First-principles data

BiAg$_{3}$Te$_{4}$ in C2/m by DFT (LDA) → density of states within about 0.2 eV of the Fermi level 0.382 states/eV per atom
Li8Al in I4/mmm by DFT (r2SCAN) → lowest optical phonon at the zone centre (negative if imaginary) 185.5 cm⁻¹
Ir$_{7}$Os in Fm$\bar{3}$m by hybrid DFT (HSE06) (remark: without LO-TO splitting) → highest zone-center phonon 200 cm-1
TaLaSi in P4/nmm, same cell size and shape as LaZrSi by DFT (r2SCAN) → mean distance to the nearest neighbour 2.904 Å, mean distance from the Ta site to its 8 nearest neighbours 2.898 Å
Ba2IrO4 in I4/mmm, +2.4% shear strain between [100] and [001] by WC → computed band gap 0.0 eV [measured: Ba2IrO4 (I4/mmm): band gap 0.11 eV (film, 295 K, optical absorption edge)]
LiK$_{2}$As in R3m by revPBE0 → computed band gap 1.5 eV
magnesium aluminate (MgAl$_{2}$O$_{4}$) in Cmcm by r2SCAN+D3(BJ)-ATM → static dielectric constant 14 [measured: MgAl2O4 (spinel, Fd-3m): static permittivity 8.3 (single crystal, 298 K)]
AlZr$_{2}$C in C2/m by DFT (PBEsol) → density of states within about 0.4 eV of the Fermi level 0.426 states/eV per atom, highest zone-centre vibration of the computed cell 595.0 cm⁻¹
NiMo$_{3}$ in Pm$\bar{3}$n by DFT (r2SCAN) → density 10.05 g/cm³, mean distance to the nearest neighbour 2.500 Å, lattice constant a 4.857 Å, mean distance from the Mo site to its 14 nearest neighbours 2.822 Å
PtSrTeO$_{6}$ in P312, ε$_{biax}$ = -4.5% in the (0001) plane, all other strains zero by DFT (PBEsol) → computed smallest direct gap 2.928 eV
BaSi$_{4}$O$_{9}$ in C2 by DFT (r2SCAN) (remark: doubtful) → hole mass (harmonic mean over directions) 2.100 m_e
AlZnSbS in R3m by hybrid DFT (HSE06) → computed smallest direct gap 0.648 eV
AlFeCr$_{2}$ in Pmmm by SCAN+rVV10 (remark: doubtful) → volume 12 Å³/atom
indium(I) selenide (In$_{2}$Se) in P$\bar{3}$m1, biaxially strained by -1.5% in the (11$\bar{2}$0) plane by DFT (r2SCAN) → lowest optical phonon at the zone centre (negative if imaginary) 75.57 cm⁻¹
GaNaSiO$_{4}$ in I$\bar{4}$ by DFT (PBEsol) → computed band gap 4.1 eV
VYOSe$_{2}$ in C2/m by hybrid DFT (HSE06) → volume 18 Å³/atom
FeTaO4 in I-4m2, -3.6% biaxial strain in the (001) plane by r2SCAN+rVV10 → volume 12 Å³/atom
Al$_{2}$In$_{3}$As$_{2}$NP$_{2}$ in Cm by DFT (PBEsol) → formation energy -0.3 eV/atom
MnFeLaSi$_{2}$ in I$\bar{4}$m2 by DFT (r2SCAN) (remark: doubtful) → density of states within about 0.2 eV of the Fermi level 0.498 states/eV per atom, spin polarisation near the Fermi level 34.31 %, largest spin moment on one atom 3.555 μB
Sn$_{11}$C in P3m1 by hybrid DFT (HSE06) → density of states within about 0.4 eV of the Fermi level 0.151 states/eV per atom
Sn$_{3}$Ba$_{2}$O$_{8}$ in C2/m by PBEsol+D3 → formation energy -2.2 eV/atom
AlW in P4/nmm by LAK → volume 16 Å³/atom
Cd$_{2}$MgBeTe$_{4}$ in P$\bar{4}$2m by DFT (PBEsol) → static dielectric constant 10
LaIrPt in Imma by DFT (PBEsol) → formation energy -0.9 eV/atom
ordered TaAs$_{1.25}$P$_{0.75}$ in P1 by PET-OMAD-S (machine-learned potential) → transverse speed of sound in a polycrystal 3.089 km/s, elastic Debye temperature 397.3 K
ordered AlP$_{0.8}$As$_{0.2}$ in Imm2, at 8 gigapascals by DFT (r2SCAN) (remark: without LO-TO splitting) → highest zone-center phonon 495 cm-1
ordered Mg$_{0.25}$Hg$_{0.25}$Zn$_{0.5}$Se in P$\bar{4}$m2 by hybrid DFT (HSE06) → computed band gap 1.7 eV
AgBa$_{2}$P in R3m by AK13 (remark: doubtful) → hole mass (harmonic mean over directions) 2.329 m_e
AlGaInN$_{3}$ in Cmc2$_{1}$ by DFT (r2SCAN) → lattice constant a 3.257 Å, lattice constant b 17.09 Å, lattice constant c 5.307 Å, density 5.701 g/cm³, mean distance to the nearest neighbour 1.934 Å
Hf2TaIrO8 in Cmm2 by DFT (r2SCAN) → volume 12 Å³/atom
zinc-blende CdS in F-43m, +3% biaxial strain in the (111) plane by DFT (PBEsol) → volume 26 Å³/atom [measured: unstrained CdS (F-43m): volume 24.81 Å³/atom (diffraction)]
alpha-PbO2-type SnO2 in Pbcn, +5.4% shear strain between [010] and [100] by r2SCAN+D3(BJ)-ATM → energy relative to the unstrained cell 13.70 meV/atom, shear stress 6.861 GPa